Simulation summary

crystal & symmetry & system & lab value & functional & remark & result \\
\hline
Zr2PON & Pnma & - & - & r2SCAN+rVV10 & - & magnetic moment 0.00 μB/atom \\
P2O5 & Pmn2_1 & - & P2O5 (amorphous): optical gap = 8.6 eV (UV absorption edge) & HSE06 & - & calculated band gap 7.13 eV \\
(105) GdCo surface & I4_1/amd & - & - & r2SCAN & - & surface energy 1.41 J/m2 \\
ZnInGeN3 & Pna2_1 & - & - & r2SCAN & - & formation energy -0.23 eV/atom \\
Co2Zn3Sb4 & P-1 & - & - & r2SCAN+rVV10 & - & magnetic moment 0.00 μB/atom \\
Ru7B3 & P6_3mc & - & superconducting temperature = 2.58 K & isotropic Eliashberg theory in PBEsol & - & superconducting temperature by isotropic Eliashberg theory 13.8 K \\
BiZn2RhO5 & Cm & - & - & r2SCAN+rVV10 & - & density 8.03 g/cm³; energy above competing phases 55 meV/atom; cohesive energy 4.22 eV/atom \\
Y11VB18O3 & P3m1 & - & - & r2SCAN & - & bulk modulus 172 GPa \\
MgZnBe4N4 & C2/m & - & - & r2SCAN & - & formation energy -0.98 eV/atom \\
BaBi3 & C2/m & - & - & r2SCAN+rVV10 & - & shear modulus 17 GPa; Young's modulus 43 GPa \\
ZrNbO4 & P-1 & - & - & r2SCAN+DMFT at 600 K, paramagnetic & - & largest instantaneous local moment along one axis by DMFT 1.56 μB; paramagnet's largest lasting local moment along one axis by DMFT 0.80 μB; paramagnet's gap by DMFT 0.0 eV \\
BaRuI6 & Pmma & - & - & r2SCAN & the magnetic order is undecided & magnetic moment 0.06 μB/atom \\
AlSi & P2/m & - & - & r2SCAN & - & density 2.49 g/cm³; energy above competing phases 97 meV/atom; cohesive energy 4.03 eV/atom; states at Fermi level 0.24 per eV per atom \\
TiNbNi2 & Pm & without spin polarization & - & r2SCAN & - & volume 13.6 Å³/atom \\
Na2SnOsO6 & C2/m & - & - & r2SCAN & - & bulk modulus 89 GPa \\
MoAgAsS & Pmn2_1 & - & - & r2SCAN+rVV10 & - & density 6.95 g/cm³; energy above competing phases 95 meV/atom; cohesive energy 4.22 eV/atom \\
Ge2SiP4 & P-42m & - & - & r2SCAN+rVV10 & - & density 3.60 g/cm³; energy above competing phases 49 meV/atom; cohesive energy 3.91 eV/atom; states at Fermi level 0.01 per eV per atom \\
CoHfS3 & P2_1/m & - & - & r2SCAN+rVV10 & - & volume 20.7 Å³/atom \\
PtTiS2 & P3m1 & - & - & HSE06 & - & calculated least direct gap 0.43 eV \\
Nd2Cu2O5 & Pbam & - & - & r2SCAN+U & - & bulk modulus 146 GPa \\
GeV2S7 & P1 & - & - & r2SCAN+rVV10 & - & formation energy -0.60 eV/atom \\
CdFe4V2O12 & Cmce & - & - & r2SCAN+U & - & calculated least direct gap 2.15 eV \\
BaSrTc2O6 & I4/mmm & - & - & HSE06 & - & largest atomic moment 1.60 μB; magnetisation 0.00 T; lead of parallel spins over the best other order -387 meV per magnetic atom \\
Mg2Sb2O7 & Fd-3m & - & - & r2SCAN & - & magnetic moment 0.00 μB/atom \\
Ca6Sn2O7F2 & P-3 & - & - & r2SCAN & - & volume 18.4 Å³/atom \\
MnPd2Au2 & C2/m & double counting: fixed, bands: r2scan, kelvin: 600 & - & r2SCAN+DMFT at 600 K with a fixed double counting & - & magnetic ions' share of the states at the poorer edge of the gap by DMFT, taken as 0 if there is no gap or a wide band sets it 0.00 %; mean lasting moment of the Mn atoms by DMFT 4.05 μB \\
Hf3TiN5 & Cm & - & - & r2SCAN & - & formation energy -1.84 eV/atom \\
anatase-type ZrO2 & - & - & ZrO2 (P21/c): volume = 11.88 Å³/atom (diffraction) & r2SCANh & - & volume 14.3 Å³/atom \\
BeSiF6 & R-3 & - & - & r2SCAN & - & magnetic moment 0.00 μB/atom \\
Hg2OS & P3 & - & - & r2SCAN+rVV10 & - & formation energy -0.43 eV/atom \\
CaCu2Co2AuGe2O12 & Pnnn & - & - & HSE06 & - & calculated band gap 1.50 eV \\
YCr2Si2C & P4/mmm & - & - & PBEsol & - & density 5.45 g/cm³; energy above competing phases -22 meV/atom; states at Fermi level 0.77 per eV per atom \\